Computed values

monoclinic Hf<sub>3</sub>Si<sub>2</sub>GeN<sub>8</sub> (Cm, No. 8), at 10 gigapascals | r2SCAN | electron band mass 0.27 m₀
XeF2 (Fm-3m) | HSE03 | computed bandgap energy 0.00 eV
trigonal gallium aluminum phosphide GaAl<sub>5</sub>P<sub>6</sub> (P31m, No. 157), uniaxial strain ε = +0.5% along [11-20] | PBEsol | V/N 20.5 Å³/atom
CdSiP<sub>2</sub> chalcopyrite, +1.5% (001) biaxial strain | MACE-MPA-0 (machine-learned potential) | strain energy 2.853 meV/atom | average in-plane stress (tensile positive) 1.371 GPa
trigonal Ta<sub>2</sub>TiSiC<sub>4</sub> (P3m1, No. 156), -1% (10-10) biaxial strain | PBEsol+DMFT | largest paramagnetic-state d-shell local moment at long times 0.113 Bohr magnetons | maximum equal-time d-shell moment 1.479 Bohr magnetons | effective mass enhancement 1.046
monoclinic Al<sub>3</sub>Te<sub>2</sub>Se<sub>2</sub> (C2/m, No. 12), fixed Sc<sub>3</sub>Te<sub>2</sub>Se<sub>2</sub> cell | r2SCAN | electronic density of states near the Fermi level (within about 0.2 eV) 0.234 states/eV per atom | polycrystalline shear modulus in the Voigt-Reuss-Hill approximation 19.31 GPa | Hill-averaged Young's modulus 47.74 GPa | ν<sub>VRH</sub> 0.236 | polycrystalline longitudinal elastic wave velocity v<sub>l</sub> 3.484 km/s | transverse sound velocity v<sub>t</sub> of the polycrystalline aggregate 2.048 km/s
cubic Y<sub>2</sub>O<sub>3</sub> (Ia-3, No. 206) | r2SCAN | ΔH<sub>f</sub> -3.94 eV per atom; vs lab value: formation enthalpy -1905 kJ/mol (cubic, 298 K)
PdPt4 (C2/m), +0.5% uniaxial strain along [010] | EAM (force field) | strain energy 0.218 meV/atom | longitudinal stress in uniaxial tension (+) or compression (−) 0.936 GPa
orthorhombic Ge<sub>3</sub>Se<sub>2</sub>S (Amm2, No. 38), +1.6% biaxial (001) strain at constant perpendicular cell length | r2SCAN+rVV10 | electronic density of states near the Fermi level (within about 0.2 eV) 0.060 states/eV per atom | strain energy 2.593 meV/atom | average in-plane stress (tensile positive) 1.248 GPa
hexagonal TiAuGa intermetallic (P-6m2, No. 187) | PBEsol | stiffness matrix element C33 206.4 GPa | stiffness matrix element C44 58.61 GPa | highest Γ-point phonon frequency of the simulation cell 248.8 cm^-1 | ν<sub>VRH</sub> 0.306 | polycrystalline longitudinal elastic wave velocity v<sub>l</sub> 4.640 km/s | transverse sound velocity v<sub>t</sub> of the polycrystalline aggregate 2.452 km/s
tetragonal titanium cobalt germanide TiCo<sub>4</sub>Ge<sub>3</sub> (I4/mmm, No. 139), +2.4% (001) biaxial strain | r2SCAN | electronic density of states near the Fermi level (within about 0.2 eV) 0.220 states/eV per atom | spin polarization near E<sub>F</sub> 69.40 % | largest atomic spin magnetic moment 1.074 Bohr magnetons
VHfO4 (P-42_1m), cell parameters taken from HfNbO4 | TPSS | electronic density of states near the Fermi level (within about 0.4 eV) 0.296 states/eV per atom | spin polarization near E<sub>F</sub> 98.32 % | largest atomic spin magnetic moment 1.010 Bohr magnetons
monoclinic lanthanum indium germanide La<sub>3</sub>In<sub>4</sub>Ge<sub>2</sub> (C2/m, No. 12), +3% biaxial (001) strain at constant perpendicular cell length | r2SCAN | electronic density of states near the Fermi level (within about 0.2 eV) 0.387 states/eV per atom | strain energy 22.85 meV/atom | average in-plane stress (tensile positive) 3.981 GPa
orthorhombic manganese palladium silicide Mn<sub>2</sub>Pd<sub>5</sub>Si (Pbam, No. 55) | r2SCAN (remark: not the ground state) | net magnetic moment μ 1.22 μB/atom
cubic PdSe<sub>2</sub>, +1.8% shear, axes [110] and [001] | mBEEF | strain energy 0.590 meV/atom | shear stress 0.521 GPa
trigonal Zn<sub>3</sub>HfRh<sub>8</sub> intermetallic (P3m1, No. 156) | HSE06 | electronic density of states near the Fermi level (within about 0.4 eV) 0.419 states/eV per atom
CdHg3S2Te2 (R3m), +2% uniaxial strain along [1-100], other dimensions held | r2SCAN | strain energy 2.291 meV/atom | longitudinal stress in uniaxial tension (+) or compression (−) 1.303 GPa
triclinic C<sub>16</sub>Co<sub>2</sub>F<sub>24</sub>S<sub>8</sub> (P-1, No. 2) | r2SCAN0 | computed min. direct gap 2.410 eV
monoclinic CaCoS<sub>2</sub>O<sub>8</sub> (C2/m, No. 12), uniaxial strain ε = -0.5% along [100] | MACE-MPA-0 (machine-learned potential) | strain energy 0.073 meV/atom | longitudinal stress in uniaxial tension (+) or compression (−) -0.362 GPa
tetragonal YAg<sub>2</sub>Ga<sub>2</sub> intermetallic (I4/mmm, No. 139), at 5 gigapascals | HSE06 | computed bandgap energy 0.00 eV
MnPt3Ni12 (P4/mmm), on the lattice of MnCo3Ni12 | HISS | electronic density of states near the Fermi level (within about 0.4 eV) 0.321 states/eV per atom | spin polarization near E<sub>F</sub> -36.59 % | largest atomic spin magnetic moment 3.905 Bohr magnetons
PtSn4-type IrSn<sub>4</sub>, uniaxial strain ε = -2% along [001] | PET-OMat-S (machine-learned potential) | strain energy 2.106 meV/atom | longitudinal stress in uniaxial tension (+) or compression (−) -1.378 GPa
face-centered cubic Rn | r2SCAN+D3(BJ) (remark: doubtful) | harmonic mean of the directional hole effective masses 1.165 m₀
4H-GaSe, uniaxial strain ε = +2.4% along [1-100] | PBE0 | computed bandgap energy 2.24 eV; vs lab value: GaSe (P63mc): band gap 3.5 eV (film, 1 layer, 77 K, scanning tunnelling spectroscopy)
rhombohedral Rh<sub>4</sub>Fe intermetallic (R-3m, No. 166) | PET-OMat-S (machine-learned potential) | ΔH<sub>f</sub> 0.01 eV per atom
monoclinic nickel platinum silicide Ni<sub>3</sub>Pt<sub>5</sub>Si<sub>4</sub> (C2, No. 5) | PBEsol | bulk modulus 212 GPa
SrPdCuGe2 (I-4m2) | LAK (remark: doubtful: it includes the strain energy of another functional's geometry) | ΔH<sub>f</sub> -0.46 eV per atom
anatase-type SnO2 (I41/amd) | r2SCAN (remark: doubtful: two programs disagree under PBEsol) | computed bandgap energy 2.29 eV; vs lab value: SnO2 (P42/mnm): band gap 3.54 eV
monoclinic manganese titanium vanadium telluride MnTiVTe<sub>4</sub> (Cm, No. 8) | LDA (remark: not the ground state) | net magnetic moment μ 0.64 μB/atom
cubic TaW<sub>2</sub>Al intermetallic (Fm-3m, No. 225), fixed TaW<sub>2</sub>Cu cell | BEEF-vdW | electronic density of states near the Fermi level (within about 0.2 eV) 0.941 states/eV per atom | mean carrier speed at the Fermi energy 4.229 10⁵ m/s
trigonal calcium ruthenium cobalt oxide CaRuCoO<sub>6</sub> (P-31m, No. 162), fixed SrRuCoO<sub>6</sub> cell | HSE06 | computed bandgap energy 0.00 eV
trigonal indium aluminum tungsten sulfide InAlWS<sub>6</sub> (P-31c, No. 163) | PET-MAD-S 1.6 (machine-learned potential) | polycrystalline shear modulus in the Voigt-Reuss-Hill approximation 33.65 GPa | Hill-averaged Young's modulus 88.99 GPa | stiffness matrix element C11 153.7 GPa | stiffness matrix element C12 67.32 GPa | stiffness matrix element C13 54.19 GPa | stiffness matrix element C33 108.6 GPa